ScBiAl2O6 [R3], Sn substituting for Bi, 1 in 4 by DFT (r2SCAN) → unit-cell edge length a 5.216 angstrom, lattice parameter c 13.18 angstrom, mean dopant–neighbour distance over the 6 closest atoms 2.269 angstrom, ΔV/V (per-atom volumes) -0.518 %
Ti2InC MAX phase by DFT-PBEsol → unit-cell edge length a 3.107 angstrom, lattice parameter c 14.03 angstrom; vs expt.: a = 3.134, c = 14.077 Å (polycrystal, X-ray diffraction)
ordered In0.75Al0.25P0.5As0.5 [R3m, rhombohedral], Ge replacing P (next to 1 Al and 3 In), 12.5% Ge by DFT-PBE → unit-cell edge length a 4.213 angstrom, lattice parameter c 41.61 angstrom, mean dopant–neighbour distance over the 4 closest atoms 2.579 angstrom, ΔV/V (per-atom volumes) 0.895 %
ordered Hf0.25Zr0.75SiS [I4mm, tetragonal], Se replacing S (next to 5 Zr), 1 in 8 by DFT (r2SCAN) → unit-cell edge length a 5.030 angstrom, lattice parameter c 16.28 angstrom, mean dopant–neighbour distance over the 5 closest atoms 2.751 angstrom, ΔV/V (per-atom volumes) 1.161 %